Compound & Space group & Case & Functional & Remark & Result & measured \\
\hline
Ca$_{2}$AgGa$_{3}$ & Cm & - & r2SCAN with the coupling to phonons & - & electronic heat capacity coefficient calculated with r2SCAN, after any correction for spin-orbit interaction 9.31 mJ/(mol K²) & - \\
CaAuGa & Pnma & - & r²SCAN & - & rigidity modulus 29 GPa; Young's modulus 77 GPa & - \\
two-layer pseudowollastonite (CaSiO3) & C2/c & - & DD-RSH-CAM & - & calculated band gap E$_{g}$ 8.9 eV & - \\
ZnIn2SnP4 & I-42m & - & r2SCAN+rVV10 & - & lowest Γ-point optical vibrational wavenumber 75 cm⁻¹; frequency of the highest optical mode at the Γ point (LO–TO splitting included) 359 cm⁻¹ & - \\
Mg$_{30}$CdZnO$_{32}$ & P4/mmm & - & r2SCANh & - & mean atomic volume 9 Å³ per atom & - \\
scandium tellurate (Sc$_{2}$TeO$_{6}$) & P321 & - & r2SCANh & - & mean atomic volume 12 Å³ per atom & - \\
La2Cu2Tl & Cmmm & - & Meep, on r2SCAN & - & extinction ratio of the wire grid at 248 nm 20.1 dB; wire-grid polarizer transmittance at 248 nm 44 % & - \\
lanthanum monogermanide (LaGe) & Cmcm & - & GGA-PBEsol & - & density 6.76 g/cm3; decomposition energy (negative if stable) 23 meV atom⁻¹; N(E$_{F}$) 0.93 per eV per atom & - \\
strontium aluminate (SrAl$_{2}$O$_{4}$) & C2 & - & the Bethe-Salpeter equation (on r2SCAN's bands) & - & BSE-calculated electron–hole binding energy of the lowest-lying spin-singlet exciton 0.825 eV; exciton singlet–triplet splitting 121.5 meV; oscillator strength f of the lowest-energy bright exciton, maximized over light polarization 1.41 per nm³; total oscillator strength f$_{tot}$ of the first bright exciton 0.47 per nm³; energy difference ΔE between the first non-dark singlet state and the lowest singlet state 0.000 meV; splitting between the lowest singlet and the lowest bright exciton 219 meV & - \\
Y$_{4}$N$_{2}$S$_{3}$ & C2/m & - & r²SCAN & - & rigidity modulus 48 GPa; Young's modulus 120 GPa & - \\
LiBeSb & P6$_{3}$mc & - & r2SCAN, on the structure from r2SCAN & - & high-frequency dielectric constant calculated with r2SCAN 11.73 & - \\
Ti$_{2}$NiBe$_{3}$ & R$\bar{3}$m & - & GGA-PBEsol & - & mean spin polarisation of the phonon-limited current -35 %; maximum spin polarization of the phonon-limited current over all directions 40 %; magnitude of the average transport spin polarization (electron–phonon scattering only) 35 %; minimum eigenvalue of the electron-phonon resistivity tensor ρ$_{e}$-ph at room temperature 38.84 μΩ·cm & - \\
CaSnSiO5 & C2/c & - & r²SCAN & - & density 4.52 g/cm3; decomposition energy (negative if stable) -3 meV atom⁻¹; cohesion energy 5.75 eV/atom & density = 4.3 g/cm³ (malayaite) \\
ScZr$_{3}$ & P6$_{3}$/mmc & - & r²SCAN & - & hyperbolic window width ΔE 0.00 eV; metric chroma (C*) 3; L* colour parameter 83; a* -2; yellowness (b*) 2; lowest plasma energy ħω_p over all polarisations 3.10 eV & - \\
Zr2Ni2In & P4/mbm & - & r2SCAN, with independent particles & - & film extinction coefficient at 365 nm 2.96; n (film, λ = 365 nm) 2.43 & - \\
ScTi$_{3}$N$_{4}$ & R$\bar{3}$m & - & r²SCAN & - & mean linear thermal expansion coefficient at room temperature within the full quasi-harmonic approximation (r2SCAN) 7.6 ppm/°C; degree of cancellation of the positive thermal expansivity contribution by negative-γ phonon modes at room temperature (r2SCAN meta-GGA) 0.00 % & - \\
SrCa$_{3}$Sn$_{4}$O$_{12}$ & Pm & - & r²SCAN & - & bulk modulus K 165 GPa & - \\
ordered Cd$_{0.8}$Zn$_{0.2}$Se & R3m & - & r²SCAN & - & r2SCAN Boltzmann-transport lattice thermal conductivity κ$_{l}$ along the best-conducting direction at room temperature 4.52 W/m-K & - \\
MgHgGe$_{2}$P$_{4}$ & I$\bar{4}$ & - & r2SCANh & - & calculated minimum vertical gap between the valence and conduction bands 1.87 eV; calculated energy gap including spin-orbit interaction 1.86 eV; density 4.66 g/cm3; decomposition energy (negative if stable) 35 meV atom⁻¹ & - \\
ordered Mg$_{0.5}$Hg$_{0.5}$Se & Pmn2$_{1}$ & - & HSEsol & - & electronic part of the relative permittivity (ε$_{el}$) 6.37; lowest Γ-point optical vibrational wavenumber 26 cm⁻¹; frequency of the highest optical mode at the Γ point (LO–TO splitting included) 316 cm⁻¹ & - \\
HgZn$_{2}$Se$_{3}$ & Cc & temperature: 300, mass of: Hg, mass: 112.4 & Boltzmann equation in r2SCAN+rVV10, with Hg's mass set to 112.4 & - & directionally averaged κ$_{L}$ at room temperature from the r2SCAN phonon BTE with one element's mass altered 1.91 W/m-K; lattice thermal conductivity along the most conductive direction at room temperature (BTE, r2SCAN, atomic mass of one element changed) 2.07 W/m-K; κ$_{lat}$ along the lowest-conductivity axis (T = 300 K, BTE, r²SCAN, mass of one atomic species changed) 1.65 W/m-K; lattice thermal conductivity anisotropy κ$_{max}$/κ$_{min}$ at room temperature with one element's mass changed (BTE, r2SCAN) 1.26; orientationally averaged lattice thermal conductivity κ$_{l}$ at room temperature with monoisotopic elements and mass substitution on one species (Peierls–Boltzmann equation, r2SCAN) 1.92 W/m-K; mean fractional linewidth ⟨Γ/ω⟩ at room temperature from the phonon BTE (r2SCAN, one element assigned a different mass) 3.47 % & - \\
K2Zn3SiAs4 & C222 & - & r²SCAN & - & high-frequency dielectric constant ε$_{∞}$ (r2SCAN) 8.23 & - \\
BaCu$_{2}$GeS$_{4}$ & P3$_{1}$21 & - & HSE & - & calculated minimum vertical gap between the valence and conduction bands 2.45 eV & band gap = 2.49 eV (UV-vis diffuse reflectance) \\
YFe$_{2}$Ge$_{2}$ & I4/mmm & - & revTPSS & - & maximum local magnetic moment 1.57 μB; net magnetization 0.00 T; absolute spin polarisation at the Fermi level 0.00 %; FM stabilisation energy against the most favourable competing order -21 meV per magnetic atom & - \\
MoAl$_{12}$ & Im$\bar{3}$ & - & r²SCAN & - & mean atomic volume 16 Å³ per atom & - \\
chalcopyrite BeSnAs2 & I-42d & (001) surface & r2SCAN+rVV10 & - & surface energy 1.1 J/m² & - \\
Sc$_{10}$Tl$_{3}$Sb$_{3}$ & P$\bar{6}$2m & - & r²SCAN & - & bulk modulus K 77 GPa & - \\
Pd$_{8}$Au$_{2}$Ge & P4/mmm & - & r²SCAN & the magnetic order is undecided & magnetic moment 0.0 μB/atom & - \\
Sc5BS4 & I4/m & - & r²SCAN & - & √⟨v_F²⟩ 6.10 10⁵ m/s; plasma frequency along the a axis 3.90 eV; Drude plasma frequency for E ∥ b 3.90 eV; plasma energy along the c direction 4.49 eV & - \\
orthorhombic chromium vanadate & - & - & HSE06, on the structure from r2SCAN+U, of the electrons alone, at long wavelengths & - & refractive index anisotropy (Δn) 0.071; real part of the refractive index 2.148 & - \\
LaAgOTe & P4/nmm & - & r²SCAN & - & E$_{f}$ -2.1 eV/atom & - \\
Re$_{3}$N & P$\bar{6}$m2 & - & Meep, on r2SCAN+rVV10 & - & extinction ratio of the wire grid at 365 nm 52.8 dB; wire-grid polarizer transmittance at 365 nm 55 % & - \\